PBE run on B1 zirconium carbide finished: bulk elastic modulus = 223 GPa; vs experiment: bulk modulus 209 GPa (ultrasonic)
r2SCAN+D3(BJ)-ATM run on ordered Hf0.5Zr0.5O2 in Pmmn finished: bulk elastic modulus = 200 GPa
PET-OMat-S (machine-learned potential) run on Ta2Nb2WB5 in R-3m finished: bulk elastic modulus = 250 GPa
MACE-MPA-0 (machine-learned potential) run on Cr6SiAs in Pm-3 finished: bulk elastic modulus = 223 GPa
PBE run on Al in Fm-3m finished: bulk elastic modulus = 79 GPa; vs experiment: bulk modulus 70 GPa (typical value)
vdW-DF-C09 run on fcc platinum finished: bulk elastic modulus = 279 GPa; vs experiment: bulk modulus 280 GPa (polycrystal, annealed, commercial purity)
PET-MAD-S 1.6 (machine-learned potential) run on Ti2MoIrSi4 in Pm finished: bulk elastic modulus = 166 GPa
PET-MAD-S 1.6 (machine-learned potential) run on GaAl2N3 in I-4m2 finished: bulk elastic modulus = 196 GPa
PBEsol run on B3AlP4 in P-4m2 finished: bulk elastic modulus = 140 GPa
SevenNet-l3i5 (machine-learned potential) run on Pd3PtGe2Sn2 in Pm finished: bulk elastic modulus = 108 GPa
PBE run on ordered Ga0.5Al0.5P0.5Sb0.5 in P3m1 finished: bulk elastic modulus = 60 GPa
PBEsol run on LiPtInGa in F-43m finished: bulk elastic modulus = 107 GPa
rigid-ion Morse (force field) run on zinc oxide in Fm-3m, with the lattice vectors of NiO finished: bulk elastic modulus = 175 GPa; vs experiment: ZnO (Fm-3m): bulk modulus 194 GPa (powder, 300 K, high-pressure X-ray diffraction)
PET-OMAD-S (machine-learned potential) run on Al3As2Sb in P3m1, with the lattice vectors of Ga3As2Sb finished: bulk elastic modulus = 63 GPa
PBEsol run on MgCdZnO3 in P3m1 finished: bulk elastic modulus = 161 GPa
SevenNet-l3i5 (machine-learned potential) run on Pt3NiGeSi3 in Pm finished: bulk elastic modulus = 146 GPa